DFT results

Within DFT (r2SCAN), rhombohedral Al₅PSb₄ (R3m) ((0001) biaxial strain, ε = +0.5%) is found to have an atomic volume of 27.8 Å3/atom.

hexagonal LaPd₃ intermetallic (P6₃/mmc) was studied in DFT (PBEsol), where its atomic volume equals 18.0 Å3/atom. Experimentally, LaPd3 (Pm-3m) has a volume of 18.85 Å³/atom (diffraction).

Within DFT (r2SCAN), tetragonal MgHF (P4/nmm) is found to have an atomic volume of 9.4 Å3/atom.

Within PET-OMAD-S+D3(BJ) (machine-learned potential), In4AlP4As (R3m) (-2% biaxial strain in the (11-20) plane) is found to have an atomic volume of 23.6 Å3/atom.

Within PET-OMat-S (machine-learned potential), orthorhombic ZrRhPdAg intermetallic (Pmmm) is found to have an atomic volume of 16.6 Å3/atom.

monoclinic lanthanum indium selenide LaInSe₂ (Pm) was studied in PET-OMat-S (machine-learned potential), where its atomic volume equals 26.8 Å3/atom.

Within optPBE-vdW, monoclinic Mg₂HgSe₂Te (Cm) is found to have an atomic volume of 30.6 Å3/atom.

Within DFT (r2SCAN), PbLaN (P4/nmm) is found to have an atomic volume of 26.3 Å3/atom.

cubic CuPo (F4̄3m) was studied in optB88-vdW, where its atomic volume equals 29.5 Å3/atom.

Within PET-OMat-S (machine-learned potential), tetragonal lead molybdenum fluoride PbMoF₆ (I4/m) is found to have an atomic volume of 21.7 Å3/atom.

Within DFT (r2SCAN), LaFe2Ga (P63/mmc) (remark: doubtful) is found to have an atomic volume of 19.8 Å3/atom.

tetragonal Nb₄W₅ intermetallic (I4/mmm) (+1.2% axial strain in the [110] direction) was studied in PET-OMAD-S (machine-learned potential), where its atomic volume equals 16.5 Å3/atom.

Within DFT-LDA, stannite Cu₂CdSiTe₄ ((100) biaxial strain, ε = -4.5%) is found to have an atomic volume of 26.1 Å3/atom.

monoclinic lead cadmium sulfide Pb₃Cd₂S₅ (C2/m) was studied in hybrid DFT (HSE06), where its atomic volume equals 24.2 Å3/atom.

tetragonal palladium silver telluride Pd₅Ag₂Te (I4mm) was studied in HISS, where its atomic volume equals 16.6 Å3/atom.

Within vdW-DF, monoclinic palladium bismuth selenide Pd₃Bi₂Se₂ (C2/m) (+0.75% axial strain in the [001] direction) is found to have an atomic volume of 24.2 Å3/atom.

trigonal MgHf₂Ni₄Al intermetallic (P312) was studied in PET-OMat-S (machine-learned potential), where its atomic volume equals 14.8 Å3/atom.

Within r2SCAN+rVV10, Si-III (+3.6% axial strain in the [001] direction) is found to have an atomic volume of 18.7 Å3/atom. Experiment gives unstrained Si (Ia-3) a volume of 18.26 Å³/atom (diffraction).

CdHg4SeTe4 (Imm2) was studied in DFT (PBEsol), where its atomic volume equals 33.2 Å3/atom.

Within hybrid DFT (HSE06), cubic Au₂Sn₃Pb intermetallic (Pn3̄m) is found to have an atomic volume of 26.0 Å3/atom.

monoclinic AsNS₂F₆ (C2/m) (at 4 gigapascals) was studied in vdW-DF3-opt1, where its atomic volume equals 13.2 Å3/atom.

monoclinic C₄H₇BrINS₂ (Cc) was studied in DFT (PBEsol), where its atomic volume equals 14.4 Å3/atom. As measured, it has a volume of 14.56 Å³/atom (293 K, diffraction).

tetragonal NiRu₄ intermetallic (I4/mmm) was studied in PET-OMat-S (machine-learned potential), where its atomic volume equals 13.3 Å3/atom.

trigonal chromium ruthenium molybdenum nitride CrRu₂MoN₄ (P3̄m1) was studied in DFT (PBEsol), where its atomic volume equals 9.3 Å3/atom.

FeGe2 (I4/mcm) (-1.5% uniaxial strain along [001]) was studied in PET-OMat-S (machine-learned potential), where its atomic volume equals 14.4 Å3/atom.

trigonal Cd₂Zn₄S₅Te (P3) ((0001) biaxial strain, ε = -4.5%) was studied in DFT (PBEsol), where its atomic volume equals 20.9 Å3/atom.

Within r2SCAN+rVV10, trigonal NiSb₄Te₇ (P3̄m1) (at 6 gigapascals) is found to have an atomic volume of 26.6 Å3/atom.

Within r2SCAN+rVV10, monoclinic C₈H₇Cl₄N₂O₂ (P2₁/m) (at 3 gigapascals) is found to have an atomic volume of 10.3 Å3/atom. Measurements on C8H7Cl4N2O2 (P21/m) at ambient pressure find a volume of 11.99 Å³/atom (100 K, diffraction).

CsK2TlCl4 (P2/m) (+1.5% biaxial strain in the (010) plane) was studied in DFT (r2SCAN), where its atomic volume equals 34.9 Å3/atom.

Within hybrid DFT (HSE06), orthorhombic scandium indium gallium nitride Sc₂InGaN₄ (Ima2) (at 7.5 gigapascals) is found to have an atomic volume of 13.3 Å3/atom.

Within rigid-ion Morse (force field), orthorhombic SnGeO₄ (Cmmm) ((100) biaxial strain, ε = -1.2%) is found to have an atomic volume of 10.5 Å3/atom.

K2NiF4-type Ca2GeO4 (I4/mmm) (-0.75% biaxial strain in the (001) plane) was studied in DFT (PBEsol), where its atomic volume equals 11.5 Å3/atom. In experiments on unstrained Ca2GeO4 (Pnma), the volume is 14.46 Å³/atom (295 K, diffraction).